| Formula | Space group | System | expt. | Theory | Remark | Result |
|---|---|---|---|---|---|---|
| CuCrO2 | R-3m | - | a = 2.983, c = 17.16 Å (mcconnellite, delafossite type) | r²SCANh | - | lattice parameter a 2.964 Å; length of lattice vector c 17.059 Å |
| rock salt KCl | - | - | band gap = 8.4 eV (rocksalt) | B3LYP | - | calculated smallest direct band-gap energy Eg,dir 6.60 eV |
| CdMoTeO6 | P-421m | - | - | DFT-r2SCAN | - | cohesive energy per atom 4.53 eV atom⁻¹ |
| EuPd2Si2 | I4/mmm | - | - | DFT-HSE06 | - | spin contribution to the Eu magnetic moment 6.88 Bohr magnetons |
| 3C-SiC | - | - | bulk modulus = 224 GPa (β (cubic)) | SCAN | - | B0 226 GPa |
| Ba₃Cr₂O₈ | R3̄m, rhombohedral | - | volume = 15.68 Å³/atom (296 K, diffraction) | PBE+U | - | mean atomic volume 16.1 Å^3/atom |
| Zn₂MoO₄(SeO₃) | P2₁, monoclinic | - | volume = 13.87 Å³/atom (293 K, diffraction) | PBE0 | - | mean atomic volume 14.4 Å^3/atom |
| scheelite-type BaMoO₄ | - | - | optical gap = 4.3 eV (scheelite, powder, solid-state synthesis at 900 C, crystallite size 154 nm, UV-Vis absorption) | HSEsol | - | calculated smallest direct band-gap energy Eg,dir 5.73 eV |
| CoPS3 | C2/m | - | ordered moment = 3.5 μB (monoclinic layered, single crystal, for Co, 10 K, single-crystal neutron diffraction) | AM05 | it relaxed far from the starting structure | spin contribution to the Co magnetic moment 0.00 Bohr magnetons |
| rock salt CaSe | Fm3̄m, cubic | - | a = 5.91 Å (host lattice for dilute Eu2+ doping) | r²SCANh | - | lattice parameter a 5.935 Å |
| ordered chalcopyrite ZnSnP₂ | - | - | bulk modulus = 69.4 GPa (chalcopyrite, 298 K) | PET-OMat, Reuss's bound at 300 K, on a structure that the potential relaxed and DFT didn't | - | B0 62 GPa |
| B1 CrN | - | - | - | vdW-DF3-opt2 | in its own antiferromagnetic order | magnetic moment per atom 0.00 Bohr magnetons per atom |
| orthopyroxene MnGeO₃ | - | - | - | PBE+D3 | D3 may have made this false | calculated band-gap energy 0.32 eV |
| YAlO3 | Pnma | on the r2SCAN structure | YAlO3 (P63/mmc): volume = 12.34 Å³/atom (diffraction) | AFQMC | in a supercell of 20 atoms, carried to the infinite crystal by the RPA | mean atomic volume 10.2 Å^3/atom |
| sylvanite (AgAuTe₄) | - | - | - | r²SCAN-L | - | heat of formation -0.07 eV atom⁻¹ |
| ThSi₂ | P6/mmm, hexagonal | - | formation enthalpy = -174.1 kJ/mol, or -0.6015 eV/atom (hexagonal, 298 K) | BEEF-vdW, with its ensemble's spread | - | heat of formation -0.61 eV atom⁻¹ |
| NaV₂O₅ | Pmmn, orthorhombic | - | optical gap = 0.9 eV (single crystal, 300 K, ellipsometry) | HSEsol | - | calculated smallest direct band-gap energy Eg,dir 1.58 eV |
| Ce₇Ni₃ | P6₃mc, hexagonal | - | - | DFT-PBE | - | elastic stiffness constant C33 82.7 GPa; elastic stiffness constant C44 16.8 GPa; elastic stiffness constant C66 16.0 GPa |
| rhombohedral CsGeI₃ | - | - | band gap = 1.63 eV | DFT-PBEsol | - | calculated smallest direct band-gap energy Eg,dir 0.56 eV |
| lacunar spinel GaMo₄S₈ | F4̄3m, cubic | - | - | DFT (LDA) | - | magnetic moment per atom 0.07 Bohr magnetons per atom |
| orthorhombic I | - | - | cohesive energy = 1.11 eV per atom (0 K) | DFT-r2SCAN | - | cohesive energy per atom 1.26 eV atom⁻¹ |
| chalcopyrite ZnSnAs₂ | I4̄2d, tetragonal | structure from r2SCAN with the rVV10 vdW correction | band gap = 0.75 eV | HSE06, changed by as much as spin-orbit coupling changes the semilocal one | - | calculated band-gap energy 0.66 eV |
| Ba2ZrS4 | I4/mmm | - | - | DFT (LDA) | - | mean atomic volume 26.3 Å^3/atom |
| CaIrO₃ | Cmcm, orthorhombic | - | - | optB86b-vdW | - | elastic stiffness constant C33 344 GPa; elastic stiffness constant C44 65.8 GPa; elastic stiffness constant C66 75.6 GPa |
| B2 RuGa | - | - | a = 3.01 Å (diffraction) | BEEF-vdW | - | lattice parameter a 3.041 Å |
| zircon-type LuPO₄ | - | - | formation enthalpy = -1956 kJ/mol, or -3.378 eV/atom (powder, 298.15 K, oxide-melt solution calorimetry) | HSE06+D3 | - | heat of formation -3.21 eV atom⁻¹ |
| perovskite YTiO₃ | Pnma, orthorhombic | - | volume = 11.47 Å³/atom (127 K, diffraction) | PBE+D3 | - | mean atomic volume 11.4 Å^3/atom |
| cubic perovskite TlMnCl₃ | Pm3̄m, cubic | - | - | BLYP | - | heat of formation -1.16 eV atom⁻¹ |
| bismuthinite (Bi2S3) | Pnma | on the r2SCAN+rVV10 structure | Bi2S3 (Pnma): smallest direct gap = 1.7 eV (electrodeposited film) | DD-RSH-CAM with spin-orbit coupling | - | calculated smallest direct band-gap energy Eg,dir 1.51 eV |
| HgTe | F-43m | - | bulk modulus = 43 GPa (zincblende) | HSE06+D3 | - | B0 48 GPa |
| FeB-type TiSi | Pnma | - | formation enthalpy = -143 kJ/mol (mass spectrometry) | DFT-r2SCAN | - | heat of formation -0.79 eV atom⁻¹ |
| CaZnOS | P63mc | - | - | r²SCANh | - | heat of formation -2.12 eV atom⁻¹ |